Computed values

[r2SCAN] Ba2Ir3Pt in C2/m (remark: doubtful): energy relative to the R-3m ordering = 0.717 meV atom⁻¹
[LDA] La2Co2CSi2 in No. 12: near-Fermi-level density of states (DOS, window half-width ≈ 0.2 eV) = 0.705 states/eV per atom
[LDA] SnSeO in P31: harmonic average of the effective mass of holes over crystal directions = 1.259 m_0
[r2SCAN] Nb4SiC3 in No. 194: density = 7.193 g/cc, nearest-neighbor distance averaged over all atoms = 2.270 Å, a = 3.189 Å, cell length c = 22.84 Å, ⟨d⟩ from the Si site to its 12 NNs = 2.931 Å
[PBEsol] KScC2O6 in No. 148, keeping the KTlC2O6 lattice: me* = 1.35 m_0
[HSE12s] ordered Ge0.5Si3.5C in No. 44, +1.5% shear, axes [010] and [001]: computed E_gap = 0.0 eV
[HSE06+D3(BJ)] TiVSn2S8 in P-3m1 (remark: doubtful): computed E_gap = 0.3 eV
[HSE06+D3] C14H4S12 in No. 2: average volume per atom = 16 Å³/atom [experiment: volume 15.67 Å³/atom (292 K, diffraction)]
[MACE-MPA-0 (machine-learned potential)] Ti3Si5C8 in No. 156: average volume per atom = 11 Å³/atom
[r2SCAN] vanadium ruthenium zinc silicide V2Ru4ZnSi in No. 129: a = 4.187 Å, cell length c = 11.92 Å, density = 9.533 g/cc, nearest-neighbor distance averaged over all atoms = 2.529 Å, shortest Zn nearest-neighbour distance = 2.588 Å, distance from Zn to its farthest first-shell neighbor = 2.962 Å
[EAM (force field)] alpha2-Ti3Al, (11-20) in-plane biaxial strain of +0.5%: ΔE vs. the undeformed cell = 0.589 meV atom⁻¹, average in-plane normal stress (+ tensile, − compressive) = 1.097 GPa
[rev-vdW-DF2] bismuth selenide BiSe2 in No. 12, (001) in-plane biaxial strain of +1.5% (remark: doubtful): me* = 0.19 m_0
[r²SCAN+SOC] Ta3ZnN in Cmcm: near-Fermi-level density of states (DOS, window half-width ≈ 0.2 eV) = 0.324 states/eV per atom
[r2SCAN] Ga2Al4N3P3 in No. 8: average volume per atom = 15 Å³/atom
[r²SCAN+D3(BJ)] CO2 in No. 167 (remark: doubtful): average volume per atom = 14 Å³/atom [experiment: CO2 (Pa-3): volume 14.82 Å³/atom (150 K, diffraction)]
[PBEsol] Hg2Pb4SeTe5 in P3m1: formation energy = -0.1 eV per atom
[AM05] CuSbTe2 in No. 65: near-Fermi-level density of states (DOS, window half-width ≈ 0.2 eV) = 0.487 states/eV per atom
[HSE06] chalcopyrite ZnGeP2, (110) in-plane biaxial strain of -1.5%: me* = 0.36 m_0
[MACE-MPA-0 (machine-learned potential)] iridium bismuth oxide Ir2Bi5O12 in No. 12, +1.5% shear, axes [001] and [010]: ΔE vs. the undeformed cell = 0.359 meV atom⁻¹, shear stress = 0.510 GPa
[BEEF-vdW] PbSi5Ge6 in No. 156, under 0.5 GPa: computed E_gap = 0.0 eV
[PBEsol] sodium lithium zinc selenide NaLiZnSe2 in No. 156: elastic stiffness c13 = 17.36 GPa, elastic stiffness c33 = 54.10 GPa, elastic stiffness c44 = 17.19 GPa, Poisson's ratio (Voigt–Reuss–Hill average) = 0.262, longitudinal sound velocity vl (polycrystalline) = 3.947 km/s, transverse elastic wave velocity in the polycrystal = 2.243 km/s
[HSE06] Cu2InAlSe4 in C2: median energy of optical transitions = 5.769 eV
[PET-OMat-S (machine-learned potential)] intermetallic Mg3Pt2Cd2 in No. 166, keeping the Mg3Pt2In2 lattice: elastic stiffness c44 = 19.05 GPa, Poisson's ratio (Voigt–Reuss–Hill average) = 0.414, longitudinal sound velocity vl (polycrystalline) = 3.427 km/s, transverse elastic wave velocity in the polycrystal = 1.315 km/s, Debye temperature from elastic constants = 164.6 K
[PBEsol] SiGe5O12 in No. 8, under 4.5 GPa: average volume per atom = 13 Å³/atom
[GAM] sodium thallium gold iodide NaTlAu2I4 in No. 23: computed minimum direct band gap = 2.666 eV
[PBEsol] intermetallic Ir2In5 in No. 15: average volume per atom = 20 Å³/atom
[HSEsol] intermetallic Rh5Ag in No. 65: computed E_gap = 0.0 eV
[HSE06] rubidium titanium tungsten nitride Rb2TiWN4 in No. 82, +2% (001) biaxial strain, out-of-plane dimension fixed: computed minimum direct band gap = 2.696 eV, harmonic average of the effective mass of holes over crystal directions = 0.655 m_0, ΔE vs. the undeformed cell = 5.633 meV atom⁻¹, average in-plane normal stress (+ tensile, − compressive) = 2.289 GPa
[HSE06] Mn4C3O in No. 166: average volume per atom = 9 Å³/atom
[r2SCAN] lead zinc telluride PbZn5Te6 in No. 156: computed E_gap = 0.7 eV
[PET-OMat-S (machine-learned potential)] intermetallic NdNi4Cu in No. 65, (001) in-plane biaxial strain of -0.75%: average volume per atom = 14 Å³/atom
[r2SCAN] intermetallic Ni2Pd4Co3In3 in No. 156: magnetic moment = 0.5 Bohr magnetons per atom